Simulation summary

1. Hg3S2Te (space group No. 156), lattice fixed to that of Cd3S2Te: PET-OMat-S (machine-learned potential) bulk modulus 47 GPa
2. gallium aluminum arsenide GaAl2As3 (space group No. 119): DFT-PBEsol bulk modulus 71 GPa
3. L12 Ni3Mn (space group Pm-3m): DFT-PBEsol bulk modulus 207 GPa
4. TlCuTiN2 (space group P-4m2): PET-MAD-S 1.6 (machine-learned potential) bulk modulus 76 GPa
5. magnesium cobalt fluoride MgCoF4 (space group No. 65): DFT-PBEsol bulk modulus 109 GPa
6. Hg2SSe (space group No. 115): DFT-PBEsol bulk modulus 55 GPa
7. rock-salt PbS: DFT (LDA) bulk modulus 66 GPa; vs lab value: bulk modulus = 51 GPa (alpha, rock salt (B1), angle-dispersive powder XRD in DAC)
8. rubidium iodide RbI3 (space group No. 139): PET-MAD-S 1.6 (machine-learned potential) bulk modulus 12 GPa
9. B2NP (space group No. 187): DFT (LDA) bulk modulus 95 GPa
10. gold vanadium oxide AuVO2 (space group No. 166): PET-OMAD-S (machine-learned potential) bulk modulus 59 GPa
11. IrCu intermetallic (space group No. 187): PET-OMat-S (machine-learned potential) bulk modulus 222 GPa
12. BAlP2 (space group No. 156): PET-OMat-S (machine-learned potential) bulk modulus 101 GPa
13. cesium silver chromium chloride Cs2AgCrCl6 (space group No. 164): DFT-PBE bulk modulus 9 GPa
14. cadmium mercury zinc selenide CdHgZnSe3 (space group No. 156): Stillinger-Weber (force field) bulk modulus 57 GPa
15. SnSiC2 (space group No. 156): PET-OMat-S (machine-learned potential) bulk modulus 157 GPa
16. HgZnSeTe (space group P3m1): DFT-PBEsol bulk modulus 48 GPa
17. NiFeGe2O6 (space group No. 148): MACE-MPA-0 (machine-learned potential) (remark: not the ground state) bulk modulus 115 GPa
18. TaSi4CGe4 (space group No. 8): PET-MAD-S 1.6 (machine-learned potential) bulk modulus 88 GPa
19. niobium iron antimonide NbFeSb (space group No. 216): DFT-r2SCAN bulk modulus 180 GPa
20. wurtzite AlSb (space group No. 186): DFT-r2SCAN bulk modulus 56 GPa; vs lab value: AlSb (zincblende, F-43m): bulk modulus = 58.2 GPa
21. palladium nickel silicide PdNi3Si8 (space group No. 65): PET-OMat-S (machine-learned potential) bulk modulus 137 GPa
22. Hf2NbCN2 (space group I4mm): MACE-MPA-0 (machine-learned potential) bulk modulus 284 GPa
23. SrPbSn2O6 (space group P4/mmm): DFT-PBEsol bulk modulus 160 GPa
24. NiCu4Al2 intermetallic (space group No. 160): PET-OMat-S (machine-learned potential) bulk modulus 127 GPa
25. Sn2Cs2Cl3Br3 (space group No. 8): DFT (LDA) bulk modulus 28 GPa
26. 2H-MoTe2 (space group P63/mmc): DFT (LDA) bulk modulus 47 GPa; vs lab value: bulk modulus = 39.4 GPa (by x-ray diffraction under pressure, on a powder)
27. cesium yttrium cadmium nitride CsYCdN2 (space group No. 115): PET-MAD-S 1.6 (machine-learned potential) bulk modulus 41 GPa
28. YHf2Zr intermetallic (space group No. 187): PET-MAD-S 1.6 (machine-learned potential) bulk modulus 71 GPa
29. Al3PAs2 (space group No. 44), lattice fixed to that of Ga3PAs2: DFT (LDA) bulk modulus 82 GPa
30. Ni3Ir intermetallic (space group No. 25): SevenNet-0 (machine-learned potential) bulk modulus 245 GPa
31. titanium molybdenum nitride TiMoN2 (space group No. 164): PET-OMAD-S (machine-learned potential) bulk modulus 305 GPa
32. stannite ZnAg2SiS4: SevenNet-0 (machine-learned potential) bulk modulus 51 GPa